Task: estimate the GGA-PBEsol result for TaSbS₅ (space group P2/m, #10).
Answer: volume 23.0 Å³/atom

Task: estimate the r²SCAN result for SbCrO3 (space group P4mm) (at 6 GPa) (remark: doubtful).
Answer: density of states within about 0.2 eV of the Fermi level 0.045 states/eV per atom and spin polarisation near the Fermi level 80.86 %

Q: What does GGA-PBEsol give for La2TiAlS6 (space group P4/mmm)?
A: The density is 4.537 g/cm³, the mean distance to the nearest neighbour is 2.498 Å, the lattice constant a is 4.632 Å, the lattice constant c is 9.299 Å and the mean distance from the S site to its 2 nearest neighbours is 2.319 Å.

Q: What does DFT-LDA give for ordered Ge₁.₅Si₁.₅N₄ (space group Imm2, #44) ((001)-plane biaxial strain: +1.5%)?
A: The lattice constant a is 5.678 Å, the lattice constant b is 5.703 Å, the lattice constant c is 7.842 Å, the density is 5.418 g/cm³, the mean distance to the nearest neighbour is 1.851 Å and the shortest distance from Ge to its first shell of neighbours is 1.851 Å.

Task: estimate the GGA-PBE result for Co₂₁In₂Ge₆ (cobalt indium germanide) (space group Fm3̄m, #225).
Answer: net magnetic moment 0.74 μB/atom

Task: estimate the GGA-PBEsol result for W3NbGeSi7 (space group Cm).
Answer: formation energy -0.44 eV/atom

Q: What does HSE give for SnO₂ (tin oxide) (space group P4₂/mnm, #136) (constrained to the TiO₂ lattice)?
A: The calculated smallest direct gap is 4.501 eV.
In experiments on unstrained SnO2 (rutile, P42/mnm), the band gap is 3.5 eV.

Q: What does PET-OMat-S (machine-learned potential) give for intermetallic MgCuZn₂ (space group Fm3̄m, #225)?
A: The lowest optical phonon at the zone centre (negative if imaginary) is 119.9 cm⁻¹.

Task: estimate the GGA-PBEsol result for CrSe (chromium selenide) (space group P6₃/mmc, #194).
Answer: volume 16.2 Å³/atom
When it is measured, the volume is 17.97 Å³/atom (diffraction).

Q: What does GGA-PBE give for LaCuOTe (space group P4/nmm) (+2.25% shear strain between [110] and [001])?
A: The calculated band gap is 1.26 eV.
In the lab, unstrained LaCuOTe (P4/nmm) shows a band gap of 2.29 eV (powder, 293 K, diffuse reflectance).

Q: What does GGA-PBE give for infinite-layer SrFeO₂ ((110)-layered antiferromagnetic order)?
A: The density of states within about 0.4 eV of the Fermi level is 0.372 states/eV per atom, the largest spin moment on one atom is 3.294 μB and the energy relative to the ferromagnetic start is 91.01 meV per Fe atom.
Measurements on SrFeO2 (P4/mmm) find an ordered moment of 3.6 μB (for Fe, 10 K, neutron powder diffraction).

Q: What does r2SCAN+rVV10 give for petedunnite (CaZnSi₂O₆)?
A: The formation energy is -2.93 eV/atom.

Task: estimate the r²SCAN result for Ni₂Ga₄O₉ (nickel gallium oxide) (space group Pbam, #55).
Answer: largest spin moment on one atom 1.350 μB

Task: estimate the GGA-PBEsol result for LaYO₃ (lanthanum yttrium oxide) (space group P3m1, #156) (-0.75% axial strain in the [0001] direction).
Answer: volume 14.6 Å³/atom

Task: estimate the GGA-PBE result for Tl₆TeO₆ (space group R3̄, #148).
Answer: hole mass (harmonic mean over directions) 0.989 m_e

Task: estimate the HSE06@PBE result for ordered MoSe₀.₂₅Te₁.₇₅ (space group Pm, #6) ((001)-plane biaxial strain: +3%).
Answer: calculated smallest direct gap 1.154 eV

Q: What does HSE06@PBE give for K₄ZnP₂ (potassium zinc phosphide) (space group C222₁, #20)?
A: The calculated band gap is 1.82 eV.

Q: What does MACE-MPA-0 (machine-learned potential) give for intermetallic Co₂Ag₃Cu₁₁ (space group P3m1, #156)?
A: The formation energy is 0.15 eV/atom.

Task: estimate the GGA-PBEsol result for ordered Hf₀.₅Zr₀.₂₅Ti₀.₂₅O₂ (space group Cm, #8).
Answer: mean electron effective mass 0.98 m_e

Task: estimate the HSE result for Ba₂ScNbO₆ (barium scandium niobium oxide) (space group Pmm2, #25) ((010)-plane biaxial strain: +2.4%).
Answer: calculated smallest direct gap 2.926 eV

Task: estimate the GGA-PBE result for MgCdHgSe₃ (magnesium cadmium mercury selenide) (space group P3m1, #156).
Answer: mean electron effective mass 0.04 m_e

Q: What does GGA-PBEsol give for Cd₂HgS₃ (cadmium mercury sulfide) (space group P3m1, #156)?
A: The shear modulus (Hill average) is 17.04 GPa, the Young's modulus (Hill average) is 46.79 GPa, the elastic constant C11 is 90.39 GPa, the elastic constant C12 is 50.00 GPa and the elastic constant C13 is 44.09 GPa.

Task: estimate the EAM (force field) result for intermetallic TiMo₃Co₈ (space group P4̄m2, #115) ((001)-plane biaxial strain: -1%).
Answer: energy relative to the unstrained cell 1.897 meV/atom and mean in-plane stress, positive in tension -2.371 GPa

Q: What does PET-OMat-S (machine-learned potential) give for In6Al2N7Sb (space group Cm)?
A: The formation energy is -0.07 eV/atom.

Task: estimate the DFT-LDA result for CaPTe3 (space group R-3) (remark: doubtful: it includes the strain energy of another functional's geometry).
Answer: formation energy -0.57 eV/atom

Q: What does MACE-MPA-0 (machine-learned potential) give for HfMoN₂ (hafnium molybdenum nitride) (space group P3m1, #156) (remark: without LO-TO splitting)?
A: The highest zone-center phonon frequency is 487 cm-1.

Task: estimate the GGA-PBE result for Li₂Cu₄BiAsO₈ (space group P4mm, #99) (remark: doubtful).
Answer: density of states within about 0.4 eV of the Fermi level 0.362 states/eV per atom

Q: What does MEAM (force field) give for intermetallic Mn₃Co₄ (space group R3̄m, #166)?
A: The elastic constant C44 is 54.05 GPa.

Task: estimate the GGA-PBEsol result for intermetallic Pt₂Al₃ (space group P3̄m1, #164) (4 GPa).
Answer: density of states within about 0.2 eV of the Fermi level 0.174 states/eV per atom

Task: estimate the revPBE result for InGaAlAs₃ (indium gallium aluminum arsenide) (space group P3m1, #156) (-0.75% axial strain in the [112̄0] direction) (remark: doubtful: the gap is so narrow that the bands may be crossed or inverted).
Answer: calculated smallest direct gap 0.073 eV

Q: What does r²SCAN give for Cu₂SnS₃ (copper tin sulfide) (space group Cm, #8) (-1% axial strain in the [100] direction)?
A: The volume is 20.0 Å³/atom.
In the lab, unstrained Cu2SnS3 (Cc) shows a volume of 20.11 Å³/atom (diffraction).

Q: What does PET-OMAD-S (machine-learned potential) give for SiWSe₅ (space group I4mm, #107)?
A: The lowest optical phonon at the zone centre (negative if imaginary) is -42.59 cm⁻¹.